Relaxed structures from a DFT study of interstitial Co in Sb2Te3 (R-3m)

They can include metastable forms and reference structures, such as a clean host or a free molecule. Learned potentials proposed many of the starting structures, and made any amorphous part.

A periodic cell (CoSb20Te30, charge +3), relaxed in r2SCAN+rVV10 with forces of up to 0.17 eV/Å left:
51
Lattice="10.7161 -3.7122 0 -4.2864 2.4748 -10.3073 0 14.8487 0" pbc="T T T"
Te 4.278 2.49 -10.27
Te -0.04 9.902 -10.294
Te 2.151 13.572 -10.257
Sb -2.119 16.19 -8.456
Sb 2.263 1.37 -8.437
Sb -2.148 8.52 -8.369
Sb 4.178 12.464 -8.371
Sb 6.443 1.2 -8.302
Sb 0.028 4.956 -8.347
Sb 4.314 5.006 -8.268
Sb 2.146 8.689 -8.34
Sb 6.414 8.702 -8.345
Sb 0.004 12.426 -8.285
Te -2.13 3.718 -6.655
Te 4.261 0.008 -6.636
Te 2.133 3.724 -6.627
Te 6.409 3.709 -6.618
Te -0.021 7.425 -6.643
Te 4.264 7.478 -6.614
Te 6.558 11.141 -6.552
Te 2.124 11.162 -6.613
Te -2.179 11.084 -6.528
Te -0.209 14.813 -6.515
Co -2.188 13.472 -5.985
Te 6.494 -1.254 -3.725
Te 0.008 2.437 -3.679
Te 4.292 2.469 -3.691
Te 8.577 2.488 -3.706
Te 2.153 6.168 -3.725
Te 6.42 6.152 -3.696
Te 0.004 9.896 -3.685
Te 4.299 9.875 -3.715
Te 2.201 13.575 -3.706
Te 8.58 9.836 -3.591
Sb 0.016 5.034 -2.06
Sb 8.579 -2.387 -1.995
Sb 2.152 1.241 -1.986
Sb 6.441 1.307 -2.028
Sb 4.287 4.939 -1.96
Sb 2.132 8.644 -2.02
Sb 6.311 8.559 -1.999
Sb 4.315 12.389 -2.041
Sb 8.578 4.98 -1.946
Sb 0.12 12.316 -1.942
Te 0.016 0.01 0
Te 4.318 -0.008 -0.025
Te 2.124 3.695 -0.003
Te 6.427 3.723 -0.026
Te 10.694 3.694 -0.031
Te 8.576 7.422 -0.005
Te 2.168 11.117 -0.015

A periodic cell (CoSb20Te30, charge +3, atomic moments summing to 1.9 μB), relaxed in r2SCAN+rVV10 with forces of up to 0.11 eV/Å left:
51
Lattice="10.7161 -3.7122 0 -4.2864 2.4748 -10.3073 0 14.8487 0" pbc="T T T"
Te -4.263 2.471 -10.284
Te 4.296 2.518 -10.261
Te -2.157 6.147 -10.298
Te -0.037 9.848 -10.293
Te 2.145 13.583 -10.263
Sb 4.19 12.434 -8.47
Sb 2.247 1.338 -8.446
Sb -2.162 8.449 -8.443
Sb 6.4 8.621 -8.373
Sb -2.147 16.103 -8.417
Sb 0.023 4.894 -8.317
Sb 4.303 4.967 -8.267
Sb 2.11 8.616 -8.276
Sb 0.025 12.32 -8.298
Sb 6.429 1.185 -8.236
Te 4.258 -0.003 -6.638
Te -2.144 3.683 -6.621
Te 2.144 3.715 -6.607
Te 6.419 3.71 -6.595
Te -0.041 7.388 -6.63
Te 4.278 7.455 -6.596
Te 2.136 11.124 -6.634
Te 6.468 11.092 -6.613
Te -2.193 11.156 -6.604
Te -0.018 14.821 -6.606
Co -2.132 13.608 -5.862
Te 6.478 -1.254 -3.71
Te 0.017 2.441 -3.714
Te 4.317 2.444 -3.726
Te 8.58 2.452 -3.711
Te 6.432 6.144 -3.696
Te 2.176 6.162 -3.72
Te -0.005 9.884 -3.681
Te 4.29 9.863 -3.712
Te 2.155 13.551 -3.724
Te 8.571 9.89 -3.416
Sb 2.167 1.192 -2.112
Sb 0.05 5.004 -2.063
Sb 4.28 12.379 -2.075
Sb 8.574 -2.346 -1.953
Sb 6.436 1.269 -1.992
Sb 4.31 4.922 -1.966
Sb 8.569 4.936 -1.994
Sb 2.127 8.658 -2.021
Sb 6.317 8.556 -1.931
Sb 0.065 12.269 -1.831
Te 4.297 -0.025 -0.002
Te 6.431 3.688 -0.009
Te 10.692 3.671 -0.018
Te 8.557 7.4 -0.019
Te 2.181 11.09 0.001

A periodic cell (CoSb20Te30, charge +3, atomic moments summing to 3.2 μB), relaxed in r2SCAN+rVV10:
51
Lattice="10.7161 -3.7122 0 -4.2864 2.4748 -10.3073 0 14.8487 0" pbc="T T T"
Te 4.298 2.535 -10.264
Te -2.151 6.139 -10.295
Te -0.021 9.852 -10.28
Te 2.129 13.586 -10.276
Te -4.281 17.318 -10.3
Sb 2.242 1.341 -8.466
Sb -2.151 8.453 -8.474
Sb 4.17 12.422 -8.499
Sb 6.403 8.611 -8.361
Sb -2.151 16.111 -8.418
Sb 0.027 4.909 -8.308
Sb 2.112 8.608 -8.273
Sb 0.016 12.31 -8.287
Sb 6.412 1.189 -8.236
Sb 4.312 4.972 -8.245
Te 4.228 0 -6.657
Te -2.16 3.686 -6.618
Te 2.141 3.704 -6.609
Te 6.429 3.7 -6.599
Te -0.034 7.383 -6.632
Te 4.287 7.452 -6.586
Te -2.197 11.134 -6.6
Te 2.137 11.116 -6.639
Te 6.429 11.085 -6.637
Te -0.026 14.843 -6.609
Co -2.154 13.629 -5.861
Te 6.463 -1.239 -3.697
Te 4.314 2.444 -3.722
Te 8.595 2.438 -3.724
Te 0.004 2.459 -3.714
Te 2.204 6.147 -3.722
Te 6.443 6.131 -3.688
Te 0.021 9.867 -3.662
Te 4.301 9.876 -3.693
Te 2.148 13.552 -3.725
Te 8.577 9.899 -3.39
Sb 2.146 1.187 -2.128
Sb 0.068 5.01 -2.069
Sb 4.268 12.391 -2.072
Sb 6.437 1.264 -1.998
Sb 4.325 4.911 -1.96
Sb 8.585 4.92 -2.001
Sb 2.146 8.659 -2.011
Sb 8.577 -2.34 -1.938
Sb 6.332 8.566 -1.929
Sb 0.066 12.273 -1.819
Te 4.282 -0.007 -0.014
Te 6.437 3.681 0
Te -0.001 7.38 -0.012
Te 8.556 7.391 -0.027
Te 2.182 11.097 -0.001

A periodic cell (CoSb20Te30, charge +1, atomic moments summing to 1.9 μB), relaxed in r2SCAN+rVV10 with forces of up to 0.16 eV/Å left:
51
Lattice="10.7161 -3.7122 0 -4.2864 2.4748 -10.3073 0 14.8487 0" pbc="T T T"
Te 2.166 6.224 -10.299
Te 0.005 9.916 -10.265
Te 2.142 13.622 -10.28
Sb 6.446 1.196 -8.352
Sb 0.025 4.976 -8.361
Sb 6.418 8.69 -8.434
Sb 0.003 12.456 -8.365
Sb -2.115 16.104 -8.359
Sb 2.161 1.24 -8.34
Sb 4.324 4.923 -8.304
Sb -2.159 8.653 -8.306
Sb 2.117 8.741 -8.324
Sb 4.251 12.377 -8.34
Te 4.287 0.013 -6.64
Te -2.143 3.721 -6.648
Te 6.42 3.693 -6.631
Te 2.149 3.75 -6.646
Te -0.025 7.468 -6.632
Te 4.365 7.523 -6.578
Te 6.417 11.096 -6.633
Te -2.226 11.217 -6.619
Te 2.083 11.194 -6.626
Te -0.012 14.901 -6.634
Co 6.438 8.677 -5.108
Te 6.446 -1.183 -3.68
Te -0.003 2.473 -3.676
Te 4.288 2.502 -3.665
Te 8.574 2.489 -3.688
Te 2.166 6.169 -3.693
Te 6.45 6.218 -3.724
Te 0.055 9.881 -3.7
Te 4.339 9.863 -3.746
Te 8.524 9.884 -3.739
Te 2.175 13.617 -3.687
Sb 8.54 -2.396 -1.975
Sb 2.12 1.257 -1.954
Sb 6.414 1.32 -1.961
Sb -0.012 4.973 -2.008
Sb 8.608 4.98 -1.987
Sb 2.126 8.608 -1.96
Sb 6.426 8.674 -2.004
Sb 0.026 12.342 -2.006
Sb 4.312 12.43 -2.021
Sb 4.258 4.96 -1.947
Te 0.001 7.438 -0.054
Te 2.142 11.158 -0.059
Te 4.285 0.003 -0.008
Te 8.578 0.022 -0.005
Te 2.146 3.746 -0.009
Te 8.57 7.445 -0.019
Te 10.697 11.14 -0.02

A periodic cell (CoSb20Te30, charge -1), relaxed in r2SCAN+rVV10:
51
Lattice="10.7161 -3.7122 0 -4.2864 2.4748 -10.3073 0 14.8487 0" pbc="T T T"
Te 6.429 -1.218 -10.305
Te 4.269 2.478 -10.274
Te -2.154 6.213 -10.277
Te 2.134 6.207 -10.293
Sb 6.444 8.63 -8.419
Sb 0.058 12.311 -8.407
Sb 2.143 1.206 -8.335
Sb 6.445 1.25 -8.269
Sb -0.028 4.953 -8.31
Sb 4.234 4.974 -8.269
Sb -2.156 8.713 -8.298
Sb 4.328 12.319 -8.287
Sb -2.11 16.063 -8.35
Sb 2.167 8.664 -8.227
Co -2.098 13.511 -7.985
Te 4.275 -0.012 -6.611
Te 2.076 3.676 -6.613
Te 6.391 3.778 -6.602
Te -0.042 7.473 -6.615
Te 6.524 11.097 -6.597
Te -2.167 11.249 -6.553
Te -0.082 14.807 -6.604
Te -2.158 3.843 -6.548
Te 4.198 7.41 -6.536
Te 2.214 11.137 -6.522
Te 6.504 -1.208 -3.706
Te 0.039 2.449 -3.667
Te 4.313 2.454 -3.678
Te 8.599 2.483 -3.686
Te 2.136 6.109 -3.705
Te 6.432 6.173 -3.689
Te -0.002 9.908 -3.674
Te 4.28 9.881 -3.712
Te 8.542 9.906 -3.674
Te 2.177 13.62 -3.659
Sb 2.137 1.244 -1.956
Sb -0.006 4.948 -1.962
Sb 4.264 4.936 -1.97
Sb 8.556 4.948 -1.995
Sb 2.138 8.63 -1.99
Sb 6.419 8.658 -1.979
Sb -0.043 12.403 -1.965
Sb 4.36 12.392 -2.029
Sb 8.571 -2.47 -1.944
Sb 6.426 1.252 -1.932
Te 2.174 11.163 -0.182
Te 4.32 -0.004 -0.014
Te 10.696 3.679 -0.008
Te 4.265 7.409 -0.029
Te 8.547 7.455 -0.018
Te 6.464 11.147 -0.004

A periodic cell (CoSb20Te30, atomic moments summing to 1.3 μB), relaxed in r2SCAN+rVV10:
51
Lattice="10.7161 -3.7122 0 -4.2864 2.4748 -10.3073 0 14.8487 0" pbc="T T T"
Te 0.014 9.924 -10.261
Te 2.126 13.622 -10.269
Sb 6.447 1.198 -8.356
Sb 0.053 4.947 -8.368
Sb 6.419 8.693 -8.4
Sb 4.261 12.384 -8.358
Sb -2.132 16.095 -8.356
Sb 2.165 1.245 -8.347
Sb 4.335 4.947 -8.293
Sb -2.135 8.664 -8.299
Sb 2.118 8.744 -8.313
Sb -0.041 12.441 -8.346
Te 4.274 0.015 -6.655
Te -2.134 3.722 -6.661
Te 6.432 3.701 -6.637
Te 2.144 3.762 -6.638
Te -0.022 7.473 -6.64
Te 6.4 11.115 -6.627
Te -2.241 11.245 -6.551
Te 2.108 11.188 -6.639
Te -0.009 14.9 -6.645
Te 4.396 7.517 -6.536
Co 6.43 8.668 -5.092
Te 4.347 9.854 -3.8
Te 8.493 9.882 -3.792
Te 6.433 -1.198 -3.677
Te 0 2.456 -3.675
Te 4.282 2.504 -3.655
Te 8.586 2.495 -3.68
Te 2.158 6.172 -3.691
Te 6.463 6.19 -3.729
Te 0.038 9.884 -3.688
Te 2.169 13.601 -3.683
Sb 8.523 -2.423 -1.982
Sb 6.415 1.321 -1.961
Sb -0.018 4.97 -2.007
Sb 4.269 4.973 -1.952
Sb 8.607 4.979 -1.967
Sb 2.175 8.62 -1.972
Sb 6.426 8.676 -2.045
Sb 0.026 12.334 -2.018
Sb 4.292 12.428 -2.028
Sb 2.099 1.286 -1.946
Te 0.014 7.439 -0.057
Te 2.134 11.149 -0.061
Te 4.28 -0.002 -0.01
Te 8.577 0.024 -0.004
Te 6.447 3.749 -0.003
Te 2.153 3.753 -0.009
Te 8.571 7.445 -0.017
Te 10.703 11.138 -0.016

A periodic cell (CoSb20Te30, charge +2, atomic moments summing to 2.6 μB), relaxed in r2SCAN+rVV10 with forces of up to 0.19 eV/Å left:
51
Lattice="10.7161 -3.7122 0 -4.2864 2.4748 -10.3073 0 14.8487 0" pbc="T T T"
Te -4.25 2.479 -10.271
Te 4.319 2.548 -10.271
Te -0.037 9.878 -10.296
Te -2.086 13.589 -10.301
Te 2.153 13.613 -10.256
Sb 2.262 1.362 -8.476
Sb -2.16 8.463 -8.484
Sb 4.173 12.47 -8.455
Sb 6.404 8.655 -8.429
Sb -2.164 16.133 -8.4
Sb 0.041 4.919 -8.344
Sb 4.302 5.008 -8.263
Sb 2.103 8.642 -8.322
Sb 0.024 12.351 -8.271
Sb 6.437 1.203 -8.243
Te -0.049 7.405 -6.666
Te 4.257 0.017 -6.642
Te -2.129 3.713 -6.625
Te 2.145 3.741 -6.619
Te 6.427 3.738 -6.613
Te 4.281 7.482 -6.628
Te -2.189 11.123 -6.641
Te 2.151 11.129 -6.636
Te 6.468 11.105 -6.639
Te 0.031 14.854 -6.593
Co -2.11 13.601 -5.856
Te 6.481 -1.24 -3.691
Te 0.017 2.445 -3.708
Te 4.307 2.455 -3.71
Te 8.579 2.466 -3.724
Te 2.173 6.187 -3.727
Te 6.411 6.178 -3.685
Te -0.002 9.899 -3.669
Te 4.299 9.885 -3.699
Te 2.182 13.559 -3.717
Te 8.577 9.902 -3.378
Sb 2.143 1.202 -2.1
Sb 0.023 5.023 -2.093
Sb 4.269 12.399 -2.056
Sb 6.409 1.285 -1.985
Sb 8.55 4.946 -1.995
Sb 4.279 4.952 -1.959
Sb 2.102 8.675 -2.002
Sb 8.559 -2.313 -1.921
Sb 6.284 8.582 -1.942
Sb 0.064 12.287 -1.83
Te 4.312 -0.009 -0.02
Te 2.129 3.673 -0.006
Te 6.427 3.717 -0.019
Te 10.694 3.697 -0.049
Te 8.564 7.413 -0.019

A periodic cell (CoSb20Te30, charge +2, atomic moments summing to 2.6 μB), relaxed in r2SCAN+rVV10 with forces of up to 0.20 eV/Å left:
51
Lattice="10.7161 -3.7122 0 -4.2864 2.4748 -10.3073 0 14.8487 0" pbc="T T T"
Te 4.264 2.461 -10.304
Te 0 9.894 -10.305
Te -2.135 13.62 -10.289
Sb -2.236 8.742 -8.455
Sb 0.01 4.805 -8.381
Sb 2.249 8.744 -8.379
Sb 4.274 12.361 -8.364
Sb 2.152 1.169 -8.335
Sb 6.412 1.253 -8.267
Sb 4.293 4.922 -8.266
Sb 6.44 8.651 -8.335
Sb 0 12.367 -8.344
Sb -2.172 16.014 -8.256
Te -0.023 7.427 -6.907
Te -2.161 11.138 -6.652
Te 4.265 -0.003 -6.624
Te -2.164 3.719 -6.631
Te 2.096 3.696 -6.632
Te 6.386 3.738 -6.607
Te 4.264 7.439 -6.631
Te 2.139 11.143 -6.64
Te 6.397 11.125 -6.617
Te -0.015 14.837 -6.612
Co -0.063 7.437 -4.409
Te 6.416 -1.259 -3.691
Te 4.313 2.442 -3.665
Te 8.557 2.412 -3.735
Te -0.004 2.457 -3.674
Te 2.094 6.221 -3.692
Te 6.425 6.159 -3.686
Te 4.286 9.847 -3.685
Te 0.057 9.91 -3.694
Te 8.601 9.901 -3.666
Te 2.139 13.596 -3.695
Sb 8.569 4.935 -2.065
Sb 8.523 -2.451 -1.979
Sb 2.133 1.267 -2.043
Sb 6.448 8.664 -2.004
Sb 4.259 12.323 -2.037
Sb 6.302 1.115 -1.853
Sb 0.022 4.89 -1.912
Sb 4.398 4.858 -1.857
Sb 2.162 8.669 -1.9
Sb -0.009 12.555 -1.865
Te 6.421 3.715 -0.065
Te 4.256 -0.065 -0.032
Te 0.005 0.019 -0.016
Te 2.112 3.696 -0.029
Te 10.659 3.718 -0.018
Te 8.595 7.423 -0.028
Te 6.42 11.117 -0.002

A periodic cell (CoSb20Te30, charge +2, atomic moments summing to 2.5 μB), relaxed in r2SCAN+rVV10 with forces of up to 0.18 eV/Å left:
51
Lattice="10.7161 -3.7122 0 -4.2864 2.4748 -10.3073 0 14.8487 0" pbc="T T T"
Sb 6.42 8.647 -8.355
Sb -2.162 8.675 -8.369
Sb -0.031 12.387 -8.357
Sb 4.254 12.397 -8.382
Sb 2.129 1.211 -8.29
Sb 6.447 1.258 -8.279
Sb -0.041 4.994 -8.299
Sb 4.314 4.993 -8.258
Sb 2.138 8.711 -8.271
Sb -2.184 16.054 -8.264
Te -2.177 11.155 -6.655
Te 4.246 0.016 -6.63
Te -2.189 3.747 -6.603
Te 2.092 3.754 -6.622
Te 6.427 3.757 -6.605
Te -0.027 7.485 -6.621
Te 4.269 7.476 -6.592
Te 6.369 11.138 -6.645
Te 2.109 11.173 -6.639
Te -0.057 14.857 -6.61
Te 6.424 -1.351 -3.867
Te 4.186 2.534 -3.885
Te 8.67 2.541 -3.828
Te -0.036 2.493 -3.724
Te 2.153 6.235 -3.701
Te 6.429 6.222 -3.689
Te 0.02 9.924 -3.705
Te 4.276 9.9 -3.69
Te 8.562 9.9 -3.696
Te 2.125 13.611 -3.72
Sb 6.407 1.245 -2.648
Sb 8.569 -2.477 -1.996
Sb 2.091 1.263 -2.044
Sb 0.017 4.977 -2.007
Sb 4.261 5.006 -2.009
Sb 8.574 5.026 -2.023
Sb 2.119 8.706 -1.957
Sb 6.413 8.694 -1.972
Sb -0.033 12.411 -1.986
Sb 4.236 12.379 -2.038
Co 6.375 1.23 -0.214
Te 10.694 -3.667 -0.047
Te 4.193 -0.001 -0.046
Te 8.579 0.032 -0.021
Te 2.113 3.724 -0.044
Te 10.695 3.724 -0.016
Te 6.423 3.757 -0.026
Te 4.278 7.422 -0.026
Te 8.557 7.431 -0.037
Te 2.128 11.178 -0.013
Te 6.405 11.174 -0.014

A periodic cell (CoSb20Te30, charge +1, atomic moments summing to 1.9 μB), relaxed in r2SCAN+rVV10 with forces of up to 0.24 eV/Å left:
51
Lattice="10.7161 -3.7122 0 -4.2864 2.4748 -10.3073 0 14.8487 0" pbc="T T T"
Te 0.013 2.476 -10.297
Te -2.108 6.192 -10.305
Te 2.116 6.152 -10.276
Sb 4.165 5.042 -8.476
Sb -2.14 8.759 -8.451
Sb 2.22 8.768 -8.495
Sb -2.136 15.937 -8.484
Sb 2.151 1.256 -8.334
Sb 6.419 8.641 -8.339
Sb 0.04 12.373 -8.342
Sb 4.327 12.431 -8.319
Sb 6.466 1.325 -8.188
Sb -0.064 5.036 -8.084
Te 4.239 7.454 -6.692
Te 2.154 11.146 -6.672
Te 6.424 11.131 -6.664
Te -2.153 11.161 -6.676
Te -0.015 14.838 -6.67
Te 4.265 0.03 -6.603
Te 2.158 3.74 -6.6
Te 6.489 3.785 -6.574
Te -0.053 7.552 -6.561
Te -2.212 3.46 -6.482
Co -2.116 5.94 -6.236
Te 6.433 -1.279 -3.65
Te 0.054 2.444 -3.666
Te 4.323 2.444 -3.685
Te 2.175 6.134 -3.737
Te 6.468 6.184 -3.723
Te 0.004 9.9 -3.696
Te 4.294 9.901 -3.715
Te 8.596 9.91 -3.687
Te 2.173 13.611 -3.663
Te 8.607 2.405 -3.624
Sb 2.128 8.652 -2.091
Sb 8.583 -2.46 -1.959
Sb 2.168 1.248 -1.955
Sb 6.415 1.184 -1.969
Sb 4.259 4.969 -2.038
Sb 8.552 5.008 -2.01
Sb 6.416 8.721 -2.044
Sb 0.029 12.464 -1.987
Sb 0.061 4.887 -1.929
Sb 4.292 12.407 -1.915
Te 0.014 0.004 -0.009
Te 8.604 -0.015 0.001
Te 0.005 7.43 -0.027
Te 4.293 7.435 -0.04
Te 8.571 7.441 -0.01
Te 2.127 11.093 -0.028
Te 6.445 11.141 -0.011

A periodic cell (CoSb20Te30, charge +1, atomic moments summing to 1.9 μB), relaxed in r2SCAN+rVV10:
51
Lattice="10.7161 -3.7122 0 -4.2864 2.4748 -10.3073 0 14.8487 0" pbc="T T T"
Te 6.413 -1.213 -10.28
Te 4.315 2.495 -10.303
Te -0.004 2.581 -10.297
Te -0.004 9.982 -10.296
Sb 4.308 12.383 -8.387
Sb 6.434 1.237 -8.323
Sb 2.145 1.285 -8.341
Sb 4.283 4.975 -8.317
Sb -2.139 8.697 -8.331
Sb 2.125 8.707 -8.301
Sb 6.432 8.672 -8.349
Sb 0.013 12.412 -8.324
Sb -2.139 16.125 -8.304
Sb 0.002 4.988 -8.153
Te 4.271 0.04 -6.656
Te 6.412 11.167 -6.653
Te -2.183 3.739 -6.552
Te 2.135 3.771 -6.567
Te 6.399 3.771 -6.635
Te -0.044 7.503 -6.555
Te 4.268 7.475 -6.635
Te -2.16 11.164 -6.645
Te 2.125 11.172 -6.633
Te -0.008 14.916 -6.628
Te 4.327 2.444 -3.904
Te 6.472 -1.264 -3.726
Te -0.005 2.515 -3.745
Te 8.623 2.504 -3.73
Te 2.134 6.244 -3.711
Te 6.451 6.242 -3.703
Te -0.007 9.943 -3.653
Te 4.287 9.95 -3.654
Te 8.589 9.919 -3.681
Te 2.149 13.554 -3.731
Sb 2.038 1.187 -2.097
Sb 6.572 1.18 -2.061
Sb 8.584 -2.451 -1.977
Sb 0.047 4.982 -1.989
Sb 8.537 4.981 -1.983
Sb 4.273 5.155 -2.013
Sb 6.433 8.738 -1.978
Sb -0.025 12.398 -1.96
Sb 4.283 12.426 -1.973
Sb 2.117 8.735 -1.94
Co 4.279 2.525 -1.398
Te 2.168 3.716 -0.038
Te 6.367 3.723 -0.016
Te 10.705 3.732 -0.003
Te 8.556 7.433 -0.002
Te 2.14 11.189 -0.002
Te 6.424 11.189 0.001

A periodic cell (CoSb20Te30, atomic moments summing to 1.1 μB), relaxed in r2SCAN+rVV10 with forces of up to 0.13 eV/Å left:
51
Lattice="10.7161 -3.7122 0 -4.2864 2.4748 -10.3073 0 14.8487 0" pbc="T T T"
Te 0.074 2.438 -10.305
Te -4.239 9.913 -10.296
Te 2.175 13.594 -10.305
Sb 2.152 1.198 -8.366
Sb 4.334 4.916 -8.37
Sb 2.205 8.627 -8.379
Sb 0.088 12.35 -8.439
Sb -2.107 16.082 -8.373
Sb 0.028 4.909 -8.315
Sb -2.115 8.648 -8.306
Sb 6.495 8.629 -8.337
Sb 4.311 12.375 -8.323
Sb 6.442 1.227 -8.191
Te 2.15 3.71 -6.665
Te 4.309 7.379 -6.67
Te 2.161 11.113 -6.674
Te 6.465 11.152 -6.652
Te 0 14.833 -6.693
Te 4.272 -0.012 -6.568
Te -2.116 3.698 -6.594
Te 6.415 3.724 -6.59
Te 0.029 7.413 -6.645
Te -2.107 11.107 -6.645
Te 0.05 2.354 -3.961
Te 6.424 -1.214 -3.794
Te 8.633 9.717 -3.824
Te 2.174 13.526 -3.755
Te 4.361 2.486 -3.732
Te 8.609 2.45 -3.728
Te 2.211 6.146 -3.722
Te 0.055 9.87 -3.677
Te 4.356 9.851 -3.703
Te 6.461 6.156 -3.639
Sb 8.601 -2.534 -2.212
Sb 2.24 1.189 -2.042
Sb 6.482 1.215 -2.041
Sb 4.299 4.931 -1.99
Sb 0.035 5.005 -2.012
Sb 6.48 8.648 -1.972
Sb 2.195 8.655 -2.001
Sb 0.033 12.362 -2.039
Sb 4.327 12.381 -2.036
Sb 8.605 4.939 -1.937
Co 0.027 2.414 -1.44
Te 8.666 -0.089 -0.048
Te 0.016 0.072 -0.021
Te 2.089 3.651 -0.01
Te 6.46 3.666 -0.02
Te 4.315 7.383 -0.014
Te 8.624 7.421 -0.006
Te 2.174 11.128 -0.029

A periodic cell (CoSb20Te30, atomic moments summing to 1.1 μB), relaxed in r2SCAN+rVV10 with forces of up to 0.11 eV/Å left:
51
Lattice="10.7161 -3.7122 0 -4.2864 2.4748 -10.3073 0 14.8487 0" pbc="T T T"
Te 4.27 2.453 -10.303
Te 2.19 6.138 -10.285
Te -4.247 9.874 -10.268
Te 0.035 9.902 -10.28
Te -2.155 6.166 -10.081
Sb 4.279 12.325 -8.37
Sb 2.162 1.207 -8.306
Sb 6.377 1.205 -8.305
Sb 0.068 4.909 -8.337
Sb 4.331 4.917 -8.297
Sb 2.187 8.619 -8.318
Sb 6.46 8.649 -8.341
Sb -2.104 8.706 -8.269
Sb 0.012 12.358 -8.347
Sb -2.131 16.061 -8.339
Te -2.161 3.682 -6.655
Te 4.206 -0.027 -6.609
Te 2.189 3.686 -6.613
Te 6.463 3.699 -6.594
Te 0.039 7.404 -6.621
Te 4.302 7.421 -6.613
Te 2.145 11.122 -6.631
Te -2.126 11.22 -6.583
Te 6.397 11.152 -6.643
Te -0.043 14.86 -6.635
Te 8.512 2.476 -3.764
Te 2.165 13.461 -3.776
Te 6.452 -1.246 -3.702
Te 0.084 2.482 -3.677
Te 4.228 2.486 -3.696
Te 2.185 6.036 -3.694
Te 6.536 6.18 -3.749
Te 0.067 9.813 -3.695
Te 4.332 9.808 -3.703
Te 8.632 9.912 -3.691
Co 2.164 3.678 -2.251
Sb 8.578 4.924 -2.072
Sb 8.583 -2.47 -1.952
Sb 2.141 1.093 -1.957
Sb 6.401 1.245 -2.027
Sb 2.177 8.592 -1.951
Sb 6.491 8.63 -2.03
Sb 0.03 12.323 -2.019
Sb 4.3 12.312 -2.039
Sb 4.356 4.94 -1.862
Sb -0.055 4.968 -1.924
Te 4.286 -0.012 -0.036
Te 8.6 7.393 -0.011
Te 2.165 11.095 -0.034
Te 6.439 11.134 -0.034
Te -0.006 14.842 -0.029

A periodic cell (CoSb20Te30, charge -1), relaxed in r2SCAN+rVV10 with forces of up to 0.11 eV/Å left:
51
Lattice="10.7161 -3.7122 0 -4.2864 2.4748 -10.3073 0 14.8487 0" pbc="T T T"
Te -0.051 2.406 -10.259
Te -2.111 6.115 -10.282
Te -4.265 9.851 -10.304
Te 0.029 9.856 -10.291
Te -2.109 13.55 -10.293
Te 2.138 13.59 -10.257
Te -4.267 17.259 -10.279
Te 2.165 6.238 -10.211
Te 4.25 2.414 -10.149
Sb 6.463 8.603 -8.378
Sb 4.304 12.33 -8.373
Sb 6.484 1.177 -8.308
Sb -0.014 4.949 -8.332
Sb 4.292 4.95 -8.284
Sb -2.119 8.633 -8.324
Sb 0.008 12.357 -8.332
Sb -2.195 16.03 -8.333
Sb 2.087 1.201 -8.224
Sb 2.183 8.669 -8.244
Te 4.285 -0.054 -6.637
Te -2.127 3.675 -6.613
Te 2.166 3.708 -6.554
Te 6.441 3.689 -6.612
Te 0 7.408 -6.59
Te 4.327 7.458 -6.568
Te -2.152 11.075 -6.625
Te 2.151 11.132 -6.585
Te 6.416 11.081 -6.641
Te -0.049 14.784 -6.553
Te 8.557 2.303 -3.8
Te 4.26 2.442 -3.758
Te 6.486 -1.216 -3.712
Te -0.037 2.404 -3.704
Te 6.479 6.137 -3.658
Te 2.244 6.175 -3.736
Te 8.624 9.75 -3.704
Te 0.046 9.796 -3.686
Te 4.377 9.902 -3.657
Te 2.169 13.56 -3.675
Co 8.178 0.22 -2.327
Sb 8.504 -2.4 -1.982
Sb 2.119 1.23 -1.995
Sb -0.173 4.89 -1.971
Sb 8.581 4.868 -2.031
Sb 4.236 4.977 -2.028
Sb 2.183 8.582 -1.997
Sb 6.48 8.656 -1.959
Sb -0.015 12.314 -1.987
Sb 4.319 12.383 -1.986
Sb 6.168 1.397 -1.731
Te 8.588 7.348 -0.009

A periodic cell (CoSb20Te30, charge -1), relaxed in r2SCAN+rVV10:
51
Lattice="10.7161 -3.7122 0 -4.2864 2.4748 -10.3073 0 14.8487 0" pbc="T T T"
Co 4.464 7.531 -8.971
Sb 6.424 1.259 -8.42
Sb -2.158 16.084 -8.384
Sb 2.094 1.233 -8.323
Sb 0.023 4.935 -8.339
Sb 4.304 5.031 -8.274
Sb -2.127 8.635 -8.255
Sb 2.225 8.641 -8.256
Sb -0.008 12.331 -8.327
Sb 4.268 12.367 -8.323
Sb 6.494 8.73 -8.226
Te 4.246 0.013 -6.691
Te -2.154 3.714 -6.713
Te -0.077 14.839 -6.655
Te 2.044 3.688 -6.601
Te 6.444 3.693 -6.605
Te -0.049 7.36 -6.583
Te 2.125 11.226 -6.575
Te 6.38 11.295 -6.55
Te -2.127 11.094 -6.537
Te 4.213 7.44 -6.418
Te 8.626 2.424 -3.761
Te 6.443 6.158 -3.761
Te 0.051 9.857 -3.807
Te 6.43 -1.23 -3.706
Te 0 2.46 -3.668
Te 4.294 2.465 -3.695
Te 2.161 6.141 -3.658
Te 4.309 9.851 -3.685
Te 8.566 9.852 -3.712
Te 2.151 13.607 -3.692
Sb 8.637 4.951 -2.109
Sb -0.014 12.346 -2.069
Sb 8.54 -2.445 -1.974
Sb 2.115 1.237 -1.958
Sb 6.443 1.252 -2.048
Sb -0.035 4.942 -1.969
Sb 4.318 4.971 -2.025
Sb 6.426 8.637 -1.991
Sb 2.183 8.654 -1.962
Sb 4.245 12.364 -1.955
Te 8.589 7.338 -0.052
Te 4.257 7.423 -0.052
Te 2.136 11.126 -0.055
Te 10.687 11.111 -0.051
Te 4.283 0.002 -0.032
Te 8.546 -0.027 -0.034
Te 2.139 3.726 -0.01
Te 6.549 3.765 -0.01
Te 10.673 3.762 -0.019
Te 6.402 11.108 -0.022
